Simulation summary

When GeBi2Se2Te2 (R3m) is calculated with PBE+rVV10L, the formation energy is -0.3 eV atom⁻¹. When Cs2SnI6 double perovskite ((110) in-plane biaxial strain of -1%) is calculated with PBE, the density is 4.413 g/cc, the nearest-neighbor distance averaged over all atoms is 3.199 Å, the minimum first-shell coordination distance d_min of I is 2.906 Å, the longest I–X distance (X = first-shell neighbor) is 2.910 Å and the perpendicular strain ε_⊥ along the (110) normal is 0.764 %. We ran PET-OMat-S (machine-learned potential) on FePt2Ni9 (P4/mmm) (ε = +2% along [001], all other strain components zero) and found that its E_strained − E_unstrained is 3.920 meV/atom and its longitudinal stress in uniaxial tension (+) or compression (−) is 5.252 GPa. When spinel CdGa2O4 (Fd-3m) is calculated with PBE (remark: doubtful), the hole effective mass m_h* harmonically averaged over directions is 1.393 m0. We ran PBEsol on TaNbO5 (Pm) (-2.25% uniaxial strain along [100]) (remark: doubtful) and found that its CBM effective mass is 0.53 m0. We ran PBE on FeGe3SeSTe2 (Pm) (remark: not the ground state) and found that its average Fe-site bond length (6 nearest neighbors) is 2.811 Å. We ran r²SCAN+D3(BJ) on monoclinic HfO2 (P21/c) and found that its relative energy vs. the P42/nmc polymorph is -43.61 meV/atom. When L1₂-ordered Pt3Ag ((110) in-plane biaxial strain of +0.5%) is calculated with EAM (force field) (remark: without LO-TO splitting), the top zone-centre optical mode is 189 1/cm. We ran PBE on Sc2AgCuCl8 (P-4) and found that its CBM effective mass is 1.24 m0. When TaW2MoN4 (P-3m1) is calculated with rSCAN, the density of states N(E) averaged over approximately E_F ± 0.2 eV is 0.411 states/eV per atom. We ran WC+U on cubic Laves phase SrPd2 (Fd-3m) and found that its density of states N(E) averaged over approximately E_F ± 0.2 eV is 0.469 states/eV per atom. When AgCd (P4/mmm) is calculated with RPBE, the atomic volume is 20 Å³ per atom. In the lab, AgCd (Pm-3m) shows a volume of 18.46 Å³/atom (diffraction). We ran PBE+U on BaLu2V2O7 (Imm2) and found that its formation energy is -3.2 eV atom⁻¹. When cubic BaF2 (Fm-3m) is calculated with r²SCAN, the calculated band gap is 7.3 eV. Experimentally, BaF2 (Fm-3m) has a band gap of 10.59 eV. We ran PBE+D3(BJ) on SiSe2 (Ibam) and found that its atomic volume is 27 Å³ per atom. In experiments on it, the volume is 28.28 Å³/atom (diffraction). We ran PET-OMat-S (machine-learned potential) on Zr5CO4 (R-3m) (at a pressure of 6 GPa) and found that its atomic volume is 12 Å³ per atom. We ran PBE on AlRh (C2/m) and found that its average Al-site bond length (12 nearest neighbors) is 2.734 Å. When wurtzite GaP (P63mc) is calculated with PBEsol (remark: without LO-TO splitting), the top zone-centre optical mode is 366 1/cm. Experiment gives GaP (zinc blende, F-43m) a highest zone-centre phonon of 367 cm⁻¹ (Raman spectroscopy). We ran LDA on Ga2BAl3N6 (P31m) (+2% (0001) biaxial strain, out-of-plane dimension fixed) and found that its hole effective mass m_h* harmonically averaged over directions is 0.631 m0. We ran PBE on ordered Mg0.5Zn0.5Se (P3m1) and found that its lowest zone-centre optic mode frequency (negative when imaginary) is 37.63 1/cm, its ⟨ε_∞⟩ is 5.829 and its directionally averaged long-wavelength refractive index is 2.414. We ran revPBE+D3(BJ) on Al2NP (R3m) and found that its atomic volume is 14 Å³ per atom. We ran GW (G0W0 from PBE) on TlGeI3 (R3m) (using the CsGeI3 cell parameters) and found that its calculated band gap is 1.3 eV. When Y4P2Se3 (P-6m2) is calculated with MACE-MPA-0 (machine-learned potential), the lowest zone-centre optic mode frequency (negative when imaginary) is -28.90 1/cm. When Fe2GaO4 (Imma) ((100) in-plane biaxial strain of -1%) is calculated with PBEsol, the atomic volume is 10 Å³ per atom. When wurtzite AlN (P63mc) (+1% uniaxial strain along [1-100], other dimensions held) is calculated with PBEsol, the E_strained − E_unstrained is 1.172 meV/atom and the longitudinal stress in uniaxial tension (+) or compression (−) is 3.755 GPa. We ran r²SCAN+D3(BJ) on TaMoC2 (P4/mmm) (-1% uniaxial strain along [110]) and found that its calculated band gap is 0.0 eV. We ran PBEsol on Cu2ZnSnO4 (P-3m1) ((0001) in-plane biaxial strain of +1.5%) (remark: doubtful) and found that its density of states N(E) averaged over approximately E_F ± 0.2 eV is 0.459 states/eV per atom. We ran PBEsol on Au2BiAlO4 (P-3m1) and found that its atomic volume is 14 Å³ per atom. We ran MACE-MPA-0 (machine-learned potential) on IrRh2Sn (I4/mmm) (+1.2% uniaxial strain along [001]) and found that its atomic volume is 15 Å³ per atom. When ordered Mg0.2Zn0.8O (R3m) ((0001) in-plane biaxial strain of +1.5%) is calculated with PBEsol, the atomic volume is 12 Å³ per atom. When Sc4AlN5 (I4/mmm) is calculated with SevenNet-l3i5 (machine-learned potential) (remark: without LO-TO splitting), the top zone-centre optical mode is 734 1/cm. We ran MACE-MPA-0+D3(BJ) (machine-learned potential) on MgTiO3 (C2/m) (+4.5% (001) biaxial strain, out-of-plane dimension fixed) and found that its lowest zone-centre optic mode frequency (negative when imaginary) is -96.52 1/cm.